HfN in P6<sub>3</sub>/mmc, No. 194 by GGA-PBE => cell volume per atom 11.6 Å³/atom; vs experiment: HfN (Fm-3m): volume 11.53 Å³/atom (diffraction)
L10 CuNi by PET-MAD-S 1.6 (machine-learned potential) => cell volume per atom 10.8 Å³/atom
bcc Pb by PET-OMat-S (machine-learned potential) => cell volume per atom 31.6 Å³/atom; vs experiment: Pb (Fm-3m): volume 30.33 Å³/atom (diffraction)
Ga<sub>2</sub>Ge<sub>2</sub>Te<sub>5</sub> in P-3m1, No. 164 by LDA => cell volume per atom 25.2 Å³/atom
Nb<sub>2</sub>O<sub>5</sub> in Pbam, No. 55 by GGA-PBEsol => cell volume per atom 17.2 Å³/atom; vs experiment: Nb2O5 (C2/c): volume 11.91 Å³/atom (diffraction)
GeNi<sub>2</sub>Si in Pmn2<sub>1</sub>, No. 31 by RPBE => cell volume per atom 13.3 Å³/atom
GeSi<sub>14</sub>Sn in P-42m, No. 111 by PET-MAD-S 1.6 (machine-learned potential) => cell volume per atom 21.1 Å³/atom
O<sub>6</sub>SnSr<sub>2</sub>Ti in I4/m, No. 87 by rigid-ion Morse (force field) (remark: doubtful) => cell volume per atom 12.7 Å³/atom
GePt<sub>2</sub> in P6<sub>3</sub>/mmc, No. 194 by AM05 => cell volume per atom 15.2 Å³/atom
Ca<sub>2</sub>O<sub>6</sub>PbZr in P4/mmm, No. 123 by GGA-PBE => cell volume per atom 14.7 Å³/atom
Ruddlesden-Popper O<sub>4</sub>SnSr<sub>2</sub> in I4/mmm, No. 139 by GGA-PBEsol => cell volume per atom 14.8 Å³/atom
BaBiNaO<sub>6</sub>Zr in F-43m, No. 216 by LDA => cell volume per atom 14.1 Å³/atom
GaAlP2 in P-4m2, -0.75% uniaxial strain along [100] by GGA-PBE => cell volume per atom 20.8 Å³/atom
Br<sub>2</sub>F<sub>2</sub>Sn in Cmmm, No. 65, +1.2% biaxial strain in the (010) plane by rVV10 => cell volume per atom 28.8 Å³/atom
O<sub>2</sub>Si in Fddd, No. 70, +2.4% uniaxial strain along [001] by non-SCC DFTB (tight binding) => cell volume per atom 13.1 Å³/atom; vs experiment: unstrained O2Si (P3121): volume 12.62 Å³/atom (diffraction)
Al<sub>2</sub>AsGa<sub>2</sub>P<sub>3</sub> in Pm, No. 6, +3.6% biaxial strain in the (100) plane by PET-OMAD-S (machine-learned potential) => cell volume per atom 22.0 Å³/atom